Calculated properties

Within r²SCANh, Cu2Mg28InAlO32 in Cmmm is found to have a bandgap calculated with spin–orbit coupling (SOC) of 1.81 eV, a ρ_calc of 4.04 g/cm^3 and an energy relative to the most stable decomposition products of 59 meV/atom.
Within DFT (r2SCAN), SrAg2Si2 in I4/mmm is found to have a magnetic moment of 0.00 μB/atom.
KZn4As2P in P4/mmm was studied in hybrid DFT (HSE06), where its computed smallest direct gap equals 0.68 eV and its bandgap calculated with spin–orbit coupling (SOC) equals 0.60 eV.
Experiment gives Zn2NCl (Pna21) a band gap of 3.21 eV. Zn2NCl in Pna2_1 (start: r²SCAN) was studied in G0W0 from r²SCAN, where its smallest direct energy gap from single-shot GW with r²SCAN orbitals and eigenvalues equals 4.03 eV and its E_g,dir − E_g (G0W0 on r2SCAN) equals 0.03 eV.